At the BEEF-vdW level, trirutile-type NiO6Ta2 shows an a-axis length of 4.793 angstrom and a lattice constant c of 9.170 angstrom. As measured, it has a = 4.7, c = 9.1 Å (trirutile).

According to r²SCANh, chalcopyrite CdP2Si has an a-axis length of 5.686 angstrom and a lattice constant c of 10.465 angstrom. Measurements on it find a = 5.678 Å.

At the BEEF-vdW level, orthorhombic BaNaO9P3 (P2_12_12_1) shows an a-axis length of 5.861 angstrom, a b of 11.303 angstrom and a lattice constant c of 12.487 angstrom. When it is measured, a = 5.785, b = 11.055, c = 12.278 Å (diffraction, on the paper's own axes).

At the MS2 level, B1 HLi shows an a-axis length of 3.965 angstrom. When it is measured, a = 4.085 Å (rock salt, X-ray diffraction).

At the r²SCAN0 level, chalcopyrite CdGeP2 (I-42d) shows an a-axis length of 5.737 angstrom and a lattice constant c of 10.764 angstrom. Experiment gives it a = 5.74, c = 10.776 Å (chalcopyrite, 298 K).

At the vdW-DF-cx level, AlC2Ti3 MAX phase shows an a-axis length of 3.058 angstrom and a lattice constant c of 18.534 angstrom. Experimentally, AlC2Ti3 (P63/mmc) has a = 3.07, c = 18.57 Å (MAX phase).

According to revPBE, ω-B2W has an a-axis length of 3.028 angstrom and a lattice constant c of 14.097 angstrom. Experiment gives it a = 2.984, c = 13.886 Å (polycrystal, powder XRD).

According to vdW-DF-cx, rhombohedral CrO6Sc3 (R-3) has an a-axis length of 8.747 angstrom and a lattice constant c of 10.175 angstrom. Experimentally, it has a = 8.82, c = 10.22 Å.

According to revPBE+D3, C15 Ir2Lu has an a-axis length of 7.422 angstrom. In experiments on it, a = 7.453 Å (diffraction).

According to LAK, orthorhombic O3SeZn (Pbca) has an a-axis length of 6.281 angstrom, a b of 12.107 angstrom and a lattice constant c of 7.279 angstrom. Experiment gives O3SeZn (Pbca) a = 6.225, b = 11.976, c = 7.188 Å (diffraction, on the paper's own axes).

According to revTPSS, CsPbI2Br (Pnma) has an a-axis length of 9.054 angstrom, a b of 11.747 angstrom and a lattice constant c of 8.717 angstrom.

According to PBEsol, monoclinic Al4BaSe7 (Pc) has an a-axis length of 7.626 angstrom, a b of 6.498 angstrom, a lattice constant c of 14.650 angstrom and a β of 121.20 degrees.